Computed values

Within DFT (PBEsol), a (100) surface slab of CrRh3 (thickness ≈ 8 Å, Pt substituted for the outermost Cr) is found to have a calculated Eg of 0.0 eV.
An atomically thin sheet of monoclinic Hf3Zr2S4Se6 [Cm] (1 layer thick) was studied in rVV10, where its E_form equals -1.4 eV/atom.
trigonal La3Rh9B2Ge [P-3m1] was studied in r2SCAN meta-GGA, where its near-Fermi-level density of states (DOS, window half-width ≈ 0.4 eV) equals 0.550 states/eV per atom.
Within TM, orthorhombic Ca2GeS4(010) [Fddd] (film 12.1 angstroms in thickness) is found to have a calculated Eg of 2.4 eV.
trigonal Ni5AgIn9 [P31m] was studied in WC, where its near-Fermi-level density of states (DOS, window half-width ≈ 0.4 eV) equals 0.320 states/eV per atom.
tetragonal CuIn2AsTe2 [I-4m2] was studied in HSE06 hybrid DFT (remark: doubtful: it includes the strain energy of another functional's geometry), where its E_form equals -0.4 eV/atom.
monoclinic CsTiTe2(001) [C2/c] (film 8.8 angstroms in thickness) was studied in DFT (PBEsol), where its maximum spin magnetic moment on a single atom equals 0.853 μ_B.
Within DFT-LDA, orthorhombic Mg5In(100) [Amm2] (film 9.7 angstroms in thickness) (remark: doubtful) is found to have a near-Fermi-level density of states (DOS, window half-width ≈ 0.2 eV) of 0.442 states/eV per atom.
Within HSE06 hybrid DFT, a sheet of MnSnSe4 [P2/m] (3 layers) is found to have a net spin moment of 0.5 μB/atom.
Within DFT (PBEsol), Bi_Mg in tetragonal Mg2AgInS4 [I-42m] (1 out of 10) (remark: doubtful) is found to have a total magnetic moment per cell of 0.249 μ_B and a maximum spin magnetic moment on a single atom of 0.054 μ_B.
tetragonal PdCuAsO(100) [P4/nmm] (film 7.8 angstroms in thickness) was studied in r2SCAN meta-GGA, where its near-Fermi-level density of states (DOS, window half-width ≈ 0.2 eV) equals 0.444 states/eV per atom.
α-copper divanadate was studied in HISS (remark: not the ground state), where its maximum spin magnetic moment on a single atom equals 0.802 μ_B. When it is measured, the ordered moment is 0.93 μB (for Cu, neutron diffraction).